Simulation summary

ordered Ag2In0.5Ga0.5 [No. 63] (ε_biax = -1% in the (100) plane) was studied in HSE06, where its cell volume per atom equals 18.2 Å^3/atom. Within PBEsol, ordered In0.25Ga0.75N [No. 160] is found to have a cell volume per atom of 12.4 Å^3/atom. Within r²SCAN, AsCuNiO [No. 129] is found to have a ρ of 5.783 g/cm³, an average nearest-neighbour interatomic distance of 2.124 Å, an a of 3.798 Å, a unit-cell edge length c of 8.489 Å and an average of the 8 shortest interatomic distances from the Ni site of 2.495 Å. Ba3CdGa3Sr3Zn2 [No. 44] (cell parameters taken from Ba3Sr3Zn2CdSn3) was studied in HSE06, where its D(E) averaged from about 0.4 eV below to about 0.4 eV above EF equals 0.682 states/eV per atom. Within PBEsol, AlCuTi4 [No. 123] (ε_biax = -0.75% in the (110) plane) is found to have a calculated bandgap of 0.00 eV. Within optB86b-vdW, Al3Co3Si [No. 166] is found to have a D(E) averaged from about 0.2 eV below to about 0.2 eV above EF of 0.620 states/eV per atom, a spin polarization near the Fermi level of -7.73 % and a largest single-site spin moment (m_max) of 0.250 μ_B. Within PET-OMat-S (machine-learned potential), Au2CuIn2 [C2/m] (remark: doubtful: it relaxed to a cell whose proportions differ from the given one's by over 8%) is found to have a bulk modulus B of 63 GPa. Within r²SCAN, ordered In2.5Ga0.5AlNP3 [No. 8] (-1% axial strain in the [001] direction) is found to have a cell volume per atom of 20.9 Å^3/atom. Within PBEsol, MgPtRh6 [No. 12] (5 GPa) is found to have a D(E) averaged from about 0.2 eV below to about 0.2 eV above EF of 1.135 states/eV per atom. Within PBEsol, HfN2Zn [No. 156] is found to have a calculated bandgap of 2.23 eV. C2H8Cl2N4O2Zn [P-1] was studied in DD-RSH-CAM, where its calculated bandgap equals 8.91 eV. Cu5Si [No. 189] was studied in LDA, where its calculated bandgap equals 0.00 eV. Within GAM, Ga2AlP3 [C222] is found to have a calculated bandgap of 2.06 eV. Within HSE06+D3(BJ), C6H4Br2O2Se [No. 7] (0.5 GPa) is found to have a calculated bandgap of 4.01 eV. Si [No. 12] (ε_biax = +3.6% in the (010) plane) was studied in HSE06 (remark: doubtful), where its average electron effective mass equals 0.27 mₑ. When unstrained Si (Fd-3m) is measured, the electron mass is 0.26 mₑ (a conductivity mass). ordered Ba1.5Sr0.5WO3F4 [No. 1] was studied in r²SCAN, where its cell volume per atom equals 15.3 Å^3/atom. C10F8 [P21/c] was studied in rVV10, where its lowest optical phonon frequency at Γ (imaginary shown as negative) equals 22.48 cm-1. CCdMnTi2 [No. 139] (cell parameters taken from Sc2MnCdC) was studied in GAM, where its D(E) averaged from about 0.4 eV below to about 0.4 eV above EF equals 1.043 states/eV per atom and its largest single-site spin moment (m_max) equals 3.599 μ_B. Within B1WC, AsInSZn [No. 160] is found to have a calculated bandgap of 0.86 eV. Au2Pt7 [P-31m] was studied in AM05, where its D(E) averaged from about 0.2 eV below to about 0.2 eV above EF equals 1.317 states/eV per atom. CoPSe [No. 198] (cell parameters taken from CoPS) was studied in r²SCAN, where its polycrystalline shear modulus in the Voigt-Reuss-Hill approximation equals 152.0 GPa, its Hill-averaged Young's modulus equals 372.4 GPa, its elastic stiffness coefficient c11 equals 490.9 GPa, its elastic stiffness coefficient c12 equals 93.58 GPa and its elastic stiffness coefficient c44 equals 126.9 GPa. CoCuPdPt [No. 216] was studied in r²SCAN+rVV10, where its calculated bandgap equals 0.00 eV. FeNi2Se4 [No. 12] (up-up-down spin configuration) was studied in OFR2, where its total magnetic moment per atom equals 0.03 μ_B/atom. CrPbS2 [No. 129] was studied in r²SCAN, where its total magnetic moment per atom equals 0.99 μ_B/atom.